Calculated properties

Experimentally, WP (B31, Pnma) has a band gap of 0 eV (a metal, no gap).
Q: What does r2SCAN give for WP (I41md)?
A: The calculated VBM–CBM gap is 0.00 eV.

Task: estimate the SCAN result for B3 BeTe.
Answer: magnetic moment per atom 0.00 Bohr magnetons per atom

Q: What does r2SCAN give for the (310) surface of KAg9Zn2 (I41/amd)?
A: The surface energy σ is 0.77 J m⁻².

Task: estimate the the RPA on formation and cohesion (on r²SCAN's orbitals) result for ClF₅ (Cmc2₁).
Answer: RPA cohesive energy 1.19 eV/atom and RPA-calculated E_form -0.39 eV/atom

Task: estimate the r²SCAN+rVV10 result for the (112) surface of Ag2ZnSnS4 (I-42m).
Answer: surface energy σ 0.64 J m⁻²

Experiment gives MnPt (P4/mmm) a volume of 14.66 Å³/atom (diffraction).
Task: estimate the r2SCAN result for MnPt (P4/mmm).
Answer: mean atomic volume 14.7 Å³ per atom

Task: estimate the r²SCAN+U result for F₆K₄Mn (R-3c).
Answer: crystallographic density Dx 2.89 g/cc and E_hull (compound itself excluded from the hull) 8 meV atom⁻¹

Q: What does r²SCAN+rVV10 give for GeNa₂S₃ (P2₁/c)?
A: The formation energy per atom is -1.00 eV/atom.